Calculated properties

1. CaAg2Se2 [P-3m1]: hybrid DFT (HSE06) calculated E_gap 1.51 eV
2. Rb4HfS4 [I-42m], at 2 GPa: DSH calculated E_gap 4.98 eV
3. Nb3MoAs6 [Cm], at 3 GPa: hybrid DFT (HSE06) calculated E_gap 0.00 eV
4. Pt4NiAl2Co3 [Amm2]: hybrid DFT (HSE06) calculated E_gap 0.00 eV
5. MgPb3S3Se [R3m]: revPBE0 calculated E_gap 1.33 eV
6. Sc3FeS6 [R-3], ferromagnetically ordered: DFT (PBEsol) calculated E_gap 0.00 eV
7. Pt2NiAgCo8 [P2/m], -2% uniaxial strain along [010]: hybrid DFT (HSE06) calculated E_gap 0.00 eV
8. MnSO4 [C2/c]: DFT (PBEsol) (remark: not the ground state) calculated E_gap 1.53 eV
9. CaMg [Pm-3m]: hybrid DFT (HSE06) calculated E_gap 0.00 eV
10. GdCoPb5 [P4/mmm], +2% (001) biaxial strain: hybrid DFT (HSE06) calculated E_gap 0.00 eV
11. BaSrScFeO6 [F-43m]: TASK (remark: not the ground state) calculated E_gap 0.82 eV
12. BiSe2 [R-3m]: HSE12s calculated E_gap 0.00 eV
13. SrCaNi4F12 [C2/m], (001) biaxial strain, ε_∥ = +2%, ε_⊥ = 0: DFT (PBEsol) calculated E_gap 1.41 eV
14. AgGaTe2 [Amm2], keeping the AgAlTe2 lattice: WC calculated E_gap 0.00 eV; vs experimental value: unstrained AgGaTe2 (chalcopyrite, I-42d): band gap 1.32 eV (298 K, direct)
15. CsNaTeSe [P3m1]: PBEsol+D3(BJ) calculated E_gap 0.36 eV
16. Ag2GeS3 [P1]: SOGGA calculated E_gap 0.00 eV; vs experimental value: Ag2GeS3 (Cmc21): band gap 1.98 eV (optical absorption edge)
17. ZnIn8 [I4/mmm], at 2 GPa: SCAN+rVV10 calculated E_gap 0.00 eV
18. Ti2CoNiGe2 [Pmc21], on the lattice of Ti2CoIrGe2: hybrid DFT (HSE06) calculated E_gap 0.00 eV
19. TiNi5 [F-43m]: DFT (r2SCAN) calculated E_gap 0.00 eV
20. Pb4H6Cl10Si4 [P-1], at 4.5 GPa: HISS calculated E_gap 2.50 eV
21. MnRh [Pm-3m], spins up-up-down: AM05 calculated E_gap 0.00 eV
22. Ga3Al2N2As3 [Cm]: r²SCAN+rVV10 calculated E_gap 0.00 eV
23. C2Cl4N3P [Cmcm], at 1 GPa: GW (G₀W₀@PBEsol) calculated E_gap 5.82 eV
24. C6H8N10O10 [P-1], -0.8% biaxial strain in the (010) plane: rVV10 calculated E_gap 2.21 eV